- ordered Mg0.2Hg0.8O (#82): DFT (PBEsol) volume 16.2 Å³ per atom
- HgZn2CdTe4 (Pm): r2SCAN meta-GGA volume 31.8 Å³ per atom
- InB3PSb3 (#25): PET-OMat-S (machine-learned potential) volume 20.9 Å³ per atom
- CdI2-type SiS2 (P-3m1), +1% uniaxial strain along [11-20]: r2SCAN+D3(BJ) volume 18.2 Å³ per atom [expt.: unstrained SiS2 (I-42d): volume 21.34 Å³/atom (diffraction)]
- AlSc2N3 (#164), -1.5% biaxial strain in the (0001) plane: DFT (PBEsol) volume 9.9 Å³ per atom
- SnCdCu2SSe3 (#8), +1% uniaxial strain along [010]: DFT (PBEsol) volume 23.2 Å³ per atom
- HfTiSi (I4/mmm): HSE06 hybrid DFT volume 17.1 Å³ per atom
- GaInAuCa (#12), at 4.5 GPa: r2SCAN meta-GGA volume 20.4 Å³ per atom
- HgTa5 (#123): MS-PBEl volume 18.3 Å³ per atom
- AgNbHf (#129): mBEEF volume 18.4 Å³ per atom
- Sn2Pb3MgTe6 (#12): r2SCAN meta-GGA volume 32.7 Å³ per atom
- InTlThF6 (#174), -1.5% biaxial strain in the (0001) plane: HSE06 hybrid DFT volume 17.5 Å³ per atom
- Ag4Ni (C2/m): DFT (PBEsol) volume 15.4 Å³ per atom
- SiSe2 (#122), +1.2% biaxial strain in the (001) plane: r2SCAN meta-GGA volume 26.7 Å³ per atom [expt.: unstrained SiSe2 (Ibam): volume 28.28 Å³/atom (diffraction)]
- Bi2CuSr2Li (#187): DFT (PBEsol) volume 27.5 Å³ per atom
- H4SnP2F2 (#12): PET-OMAD-S+D3(BJ) (machine-learned potential) volume 13.5 Å³ per atom
- Tl2GeSeTe (#11): DFT (PBEsol) volume 29.0 Å³ per atom
- ordered Si0.5Ge0.25Sn0.25 (#156), at 1 GPa: OFR2 volume 23.5 Å³ per atom
- HfPbO3 (#160), -0.75% biaxial strain in the (0001) plane: r2SCAN meta-GGA volume 14.1 Å³ per atom [expt.: unstrained HfPbO3 (Pbam): volume 14.12 Å³/atom (diffraction)]
- Pb3Ge2S3Se2 (#160): DFT-LDA volume 23.5 Å³ per atom
- Au4Pd6LaSr (#71): r2SCAN+SOC volume 19.5 Å³ per atom
- ZnHg3MgTe5 (#160), -1.2% uniaxial strain along [11-20]: r2SCAN meta-GGA volume 33.6 Å³ per atom
- CuMoFr2I6 (#225): DFT (PBEsol) (remark: not the ground state) volume 35.8 Å³ per atom
- Y2ZrNiCu2Al3 (Amm2): DFT (PBEsol) volume 17.5 Å³ per atom
- PtNa2 (#225): DFT (PBEsol) volume 25.3 Å³ per atom
- IrCaB (#187): DFT-LDA volume 16.1 Å³ per atom
- ZnAuSc2Si2 (#187): HSEsol volume 16.9 Å³ per atom
- In4SnO8 (C2/m): r2SCAN meta-GGA volume 14.4 Å³ per atom
- InGd2 (#194): PET-OMat-S (machine-learned potential) volume 29.0 Å³ per atom [expt.: volume 28.57 Å³/atom (diffraction)]
- Zr2HfSc (#65): r2SCAN meta-GGA volume 23.2 Å³ per atom
- rocksaline MoMgN2, -2% uniaxial strain along [0001]: DFT (PBEsol) volume 9.4 Å³ per atom [expt.: unstrained MoMgN2 (P63/mmc): volume 9.68 Å³/atom (298 K, diffraction)]
- GaTaAs (#129): r2SCAN+SOC volume 16.9 Å³ per atom